Calculated properties

Pb3GeTe4 in R3m by r2SCAN+rVV10 -> atomic volume 33.4 Å3/atom
SnCoSc in P6<sub>3</sub>/mmc, hexagonal by r2SCAN -> atomic volume 17.8 Å3/atom
CuBO<sub>2</sub> in R-3m, rhombohedral by HSE06 -> atomic volume 7.5 Å3/atom
CuSr<sub>2</sub>SbI<sub>2</sub> in R3m, rhombohedral by r2SCAN+rVV10 -> atomic volume 34.8 Å3/atom
PtCa<sub>2</sub>SiI in R3m, rhombohedral by r2SCAN -> atomic volume 26.2 Å3/atom
HfGeSi in Cmcm by r2SCAN -> atomic volume 17.0 Å3/atom
LiCd2BrCl4 in P3m1 by r2SCAN+D4 -> atomic volume 24.8 Å3/atom
ThPbSe in P4/nmm, tetragonal by PBEsol -> atomic volume 26.6 Å3/atom
gold(I) nitride in Pm-3m, cubic by r2SCAN -> atomic volume 19.6 Å3/atom
Au<sub>2</sub>YSi<sub>2</sub> in I4/mmm, tetragonal by r2SCAN -> atomic volume 18.4 Å3/atom
IrLu<sub>2</sub>H<sub>2</sub> in I4/mmm, tetragonal by r2SCAN -> atomic volume 13.6 Å3/atom
NaBF4 in I41/a by r2SCAN+rVV10 -> atomic volume 10.4 Å3/atom; vs lab value: NaBF4 (Cmcm): volume 12.11 Å³/atom (diffraction)
AuCu<sub>5</sub>I<sub>6</sub> in C222, orthorhombic by optB86b-vdW -> atomic volume 27.1 Å3/atom
NiLaH<sub>3</sub> in Cmcm, orthorhombic by r2SCAN -> atomic volume 11.2 Å3/atom
RhNbGe in F-43m, cubic by r2SCAN -> atomic volume 17.5 Å3/atom
Tl<sub>12</sub>PdLa<sub>4</sub> in P4/mmm, tetragonal by r2SCAN -> atomic volume 27.9 Å3/atom
SnGaBa in P3m1, trigonal by r2SCAN -> atomic volume 32.0 Å3/atom
Ag<sub>5</sub>KSe in P-3, trigonal by r2SCAN+rVV10 -> atomic volume 22.6 Å3/atom
Ru<sub>4</sub>LaCaB<sub>4</sub> in P4/mmm, tetragonal by r2SCAN+rVV10 -> atomic volume 15.6 Å3/atom
LiZnIn in P-6m2 by r2SCAN -> atomic volume 19.0 Å3/atom
Bi<sub>4</sub>ScTh<sub>2</sub>Na in R-3m, rhombohedral by r2SCAN -> atomic volume 33.3 Å3/atom
CaTe<sub>3</sub> in Cmcm, orthorhombic by r2SCAN+rVV10 -> atomic volume 31.3 Å3/atom
Au<sub>2</sub>CsF<sub>7</sub> in C2, monoclinic by r2SCAN -> atomic volume 20.6 Å3/atom
CuYbGe in P6<sub>3</sub>/mmc, hexagonal by BEEF-vdW -> atomic volume 20.0 Å3/atom; vs lab value: CuYbGe (P63mc): volume 18.04 Å³/atom (diffraction)